Calculated properties

With TM, we obtain for TaAu6Al (P4/mmm) an average volume per atom of 17.0 Å3/atom.

With r2SCAN, we obtain for CsKAuP (Ama2) a ΔHf of -0.57 eV atom⁻¹.

Calculations on ordered Mg0.25Zn0.75Te (R3m) with HSE06 yield an average volume per atom of 30.2 Å3/atom.

Calculations on Zr3Si5 (P-62m) with r2SCAN yield a 300 K lattice-scattering resistivity in the basal plane of 53.43 micro-ohm cm, a phonon-limited resistivity along the c axis at 300 K of 57.59 micro-ohm cm, an EPC constant λ of 1.134 and a conduction-electron mean free path at 300 K of 2.421 nm.

With r2SCAN, we obtain for CaNa2SiSTe3 (Cm) (in the CaAg2SiSTe3 lattice) (remark: without LO-TO splitting) a highest-frequency Γ mode without LO–TO splitting of 505 1/cm.

Calculations on ScPdCu3Ni (R3m) with r2SCAN yield a N(E) within ~0.4 eV of EF of 0.441 states/eV per atom, a max. Γ phonon freq. (computed cell) of 352.6 1/cm and a ΔE_mix vs. F-43m ScPdNi4 and F-43m ScPdCu4 of -13.16 meV atom⁻¹.

Calculations on YSc2In3S6 (C2/m) with HSE06 yield a computed band-gap energy of 1.07 eV.

Calculations on Cu3Si (Pmmm) with RPA@r2SCAN (remark: doubtful: it includes the strain energy of another functional's geometry) yield a ΔHf of 0.04 eV atom⁻¹. Experimentally, Cu3Si (phase not stated) has a formation enthalpy of -13.6 kJ/mol.

Calculations on HgPt3Al8 (Pm-3m) with OFR2 yield a ΔHf of -0.69 eV atom⁻¹.

Calculations on AlBAs2 (P-4m2) (uniaxially strained by +1.6% along [001], zero transverse strain) with r2SCAN yield a strain energy of 2.827 meV atom⁻¹ and a uniaxial tensile stress (negative in compression) of 3.116 GPa.

With r2SCAN, we obtain for Ag2CoSn (P63/mmc) (remark: doubtful) a ΔHf of 0.27 eV atom⁻¹.

With SCAN, we obtain for ordered Ga0.2Al0.8Sb (I-4m2) a hole conductivity effective mass (directional harmonic mean) of 0.156 m₀.

Calculations on Mg3Te2Se (Immm) with DD-RSH-CAM+SOC yield a computed band-gap energy of 1.28 eV.

Calculations on rock-salt ZnO with HSE06+D3(BJ) yield an average volume per atom of 9.5 Å3/atom. Experimentally, ZnO (P63mc) has a volume of 11.90 Å³/atom (293 K, diffraction).

Calculations on SrTeSO6 (R3) with MACE-MPA-0+D3(BJ) (machine-learned potential) yield a VRH shear modulus G of 4.17 GPa, a Hill-averaged Young's modulus of 11.42 GPa, a stiffness matrix element C11 of 24.25 GPa, a stiffness matrix element C12 of 13.09 GPa, a stiffness matrix element C13 of 7.61 GPa and a stiffness matrix element C33 of 27.44 GPa.

With MS-B86bl, we obtain for ScZrRuCo (F-43m) (on the lattice of ScZrRuIr) an electron spin polarization in an energy window around EF of 16.58 % and a largest local magnetic moment (spin contribution) of 1.198 Bohr magnetons.